CdP2 (Pna21), at 3 GPa by PBEsol -> effective mass of electrons 0.48 mₑ
SrMg3PbN4 (Cm) by r²SCAN -> bulk modulus B 97 GPa
Fe2CoPt3 (Cmmm), under 20 GPa by vdW-DF2 -> mean density of states in a window of roughly ±0.4 eV centred on EF 1.010 states/eV per atom, spin polarization near the Fermi level -26.95 %, largest atomic spin magnetic moment 2.762 Bohr magnetons
YAu4Ag2 (I4/mmm) by PET-MAD-S 1.6 (machine-learned potential) (remark: without LO-TO splitting) -> highest Γ-point phonon frequency 216 cm⁻¹
Ti4TaCrC4 (P3m1) by HISS (remark: doubtful) -> volume 12.0 Å^3/atom
Co2BiCu2In (P3m1) by HSE06 -> magnetic moment per atom 0.53 μB per atom
C22F14 (C2/m) by HSE06+D3 -> calculated Eg 3.09 eV [expt.: C22F14 (P21/c): optical gap 1.78 eV (film, spectroscopic ellipsometry)]
SnSi5C2 (Pmm2), [010]–[100] shear strain: +5.4% by HSE06 -> calculated Eg 0.00 eV